Computed values

Crystal; Symmetry; System; Theory; Remark; Result; experiment
GaAl2AsSb2; Imm2; (010) surface, 6.4 Å film; DFT-PBE; -; E_vac − E_CBM 4.77 eV; -
B4 magnesium oxide; -; neutral oxygen vacancy defect, 36-atom supercell, O-rich conditions; DFT-PBEsol; -; formation energy E_f 6.23 eV; -
Ga2AlNP2; Imm2; (100) surface, 7.2 Å film; PW91; -; E_vac − E_CBM 4.48 eV; -
β-silicon nitride; -; (0001) surface, slab thickness = 5.9 Å; non-SCC DFTB (tight binding); -; surface energy σ 1.60 J m-2; Si3N4 (phase not stated): mean surface energy 1.8 J/m² (powder, clean, not oxidised)
ordered W0.5Mo0.5PAs; Cm; tellurium-for-arsenic substitution (5-fold site), 12.5% Te-doped; DFT-PBEsol; -; density of states N(E) averaged over approximately E_F ± 0.4 eV 0.275 states/eV per atom; -
CdB2H8; P42nm; -; DFT-PBEsol; -; cell volume per atom 9.1 Å³ per atom; -
InB2N3; -; sheet; HSE06@PBE; -; ionization energy 6.03 eV; -
InGa2AsSb2; P3m1; (11-20) surface, slab thickness = 4.3 Å; SevenNet-0 (machine-learned potential); -; surface energy σ 0.31 J m-2; -
fluorite-type AuGa2; -; (111) surface, slab thickness = 14.3 Å; DFT-r2SCAN; doubtful: it includes the strain energy of another functional's geometry; surface energy σ 0.75 J m-2; -
ZrSnS2Se2; Pm; arsenic-for-selenium substitution (next to 2 Sn and 1 Zr), 1 of 8 replaced; PBE+D3(BJ); -; ΔE_sub 1.47 eV; -
LaYPd5Zn5; P3m1; gallium-for-zinc substitution (site 3 of 3), 1 of 15 replaced; PET-MAD-S 1.6 (machine-learned potential); -; ΔE_sub -0.18 eV; -
zinc metasilicate; C2/m; (100) surface, slab thickness = 11.8 Å; DFT-PBE; -; E_vac − E_CBM 4.79 eV; -
Hf3SnSe8; P-3m1; -; PBE+D3(BJ); -; "C33 38.36 GPa; C44 10.68 GPa; mixing energy relative to SnSe2 and HfSe2 in the P-3m1 structure 42.68 meV atom⁻¹"; -
In3AlGa2Se3Te3; -; 2D slab; revPBE+D3; doubtful; ionization energy 4.80 eV; -
ZrO2; Pca21; (100) surface, 8.0 Å film; DFT (LDA); doubtful; computed bandgap 3.49 eV; bulk ZrO2 (phase not stated): band gap 5.8 eV (indirect)
SrPt2; Fd-3m; neutral H interstitial, 24-atom cell; DFT-r2SCAN; -; largest displacement magnitude among host-lattice atoms 0.134 Å; -
ordered In0.5Ga0.5Se; P-3m1; 2D slab, 3 ML; HSE06@PBE; doubtful; E_vac − E_CBM 4.38 eV; -
ordered Na0.5Li0.5Ga4; C2/m; (010) surface, slab thickness = 6.3 Å; PET-OMat-S (machine-learned potential); -; surface energy σ 0.50 J m-2; -
C15 ZrCo2; Fd-3m; -; DFT-PBEsol; -; density of states N(E) averaged over approximately E_F ± 0.4 eV 1.243 states/eV per atom; -
LiAuO; I4/mmm; -; revTPSS; -; "computed widest DOS gap near the Fermi level E_F 0.978 eV; computed energy separation between the highest filled and lowest empty states 0.978 eV"; -
ordered GaP0.5Sb0.5; -; (11-20) slab, thickness ≈ 8 Å, indexed as {110} in the underlying cubic cell; DFT (LDA); -; computed bandgap 0.78 eV; -
MnRhP4; P2/m; (110) surface, slab thickness = 9.7 Å; DFT (LDA); -; "density of states N(E) averaged over approximately E_F ± 0.2 eV 0.528 states/eV per atom; spin polarization P close to the Fermi level -12.22 %; maximum local spin moment 0.397 Bohr magnetons"; -
ordered TaAs0.5P0.5; Imm2; (010) surface, slab thickness = 3.4 Å; DFT-PBE; -; surface energy σ 1.75 J m-2; -
ordered ScGa0.5Al0.5O3; R3; neutral antisite aluminum on the scandium sublattice (site 1 of 2), supercell size: 40 atoms, reference: pure elements; DFT-PBE; -; formation energy E_f 1.60 eV; -
Hf5CN4; Immm; neutral nitrogen vacancy defect (site 2 of 2), supercell size: 30 atoms, reference: pure elements; DFT-PBE; doubtful: it includes the strain energy of another functional's geometry; formation energy E_f 3.60 eV; -
Ga3As2Sb; Imm2; (010) surface, slab thickness = 18.5 Å; revPBE; -; ionization energy 4.52 eV; -
tungsten; -; (110) slab, ~9 Å thick; DFT-PBEsol; -; density of states N(E) averaged over approximately E_F ± 0.2 eV 0.715 states/eV per atom; -
IrWO5; Amm2; (010) surface, slab thickness = 5.9 Å; DFT-PBE; -; computed bandgap 0.00 eV; -
Hf3Zr2N5; R-3m; O substituting for N (site 1 of 3), 20% O; DFT-r2SCAN; -; density of states N(E) averaged over approximately E_F ± 0.4 eV 0.323 states/eV per atom; -
silver aluminate; P6_3/mmc; -; MACE-MPA-0 (machine-learned potential); -; cell volume per atom 11.5 Å³ per atom; volume 11.09 Å³/atom (diffraction)
GeAsSe; -; 2D slab; HSE06@PBE; -; E_vac − E_CBM 3.61 eV; -
ordered Hf0.75Zr0.25S0.25Se1.75; Cm; 2D slab, 2 ML; DFT-PBE; -; computed E_g^dir 0.439 eV; -